Calculated properties

optB86b-vdW run on trigonal CaZn5S4Se2 (P3m1) finished: computed smallest direct gap = 1.388 eV
LDA run on trigonal In3Ga5Se5S3 (P3m1), pressure: 1 GPa finished: computed smallest direct gap = 0.600 eV
HSE run on orthorhombic ordered Mg0.25Zn0.75O (Cmmm), -0.8% strain applied along the [100] axis finished: computed smallest direct gap = 3.173 eV; vs experiment: Mg0.25Zn0.75O (alloy, P63mc): band gap = 3.83 eV (film, optical absorption)
r2SCANh run on α-SnSe (Pnma), +6.75% shear strain between [010] and [100] finished: computed smallest direct gap = 1.579 eV; vs experiment: unstrained SnSe (orthorhombic, Pnma): smallest direct gap = 1.2 eV (300 K)
GW (G0W0@HSE06) run on 3C-AlN, -3% [110] uniaxial strain, lateral dimensions fixed finished: computed smallest direct gap = 6.579 eV; vs experiment: AlN (F-43m): smallest direct gap = 5.93 eV (film, spectroscopic ellipsometry)
HISS run on monoclinic magnesium lead tin sulfide (MgPb2SnS4) (P2/m), +2.4% [100] uniaxial strain, lateral dimensions fixed finished: computed smallest direct gap = 0.417 eV
PBE0-1/3 run on rhombohedral lead zinc telluride (PbZn3Te4) (R3m) finished: computed smallest direct gap = 2.922 eV
TASK run on monoclinic CaSbO2Cl (P21/m), (001) biaxial strain, ε = +1% finished: computed smallest direct gap = 5.192 eV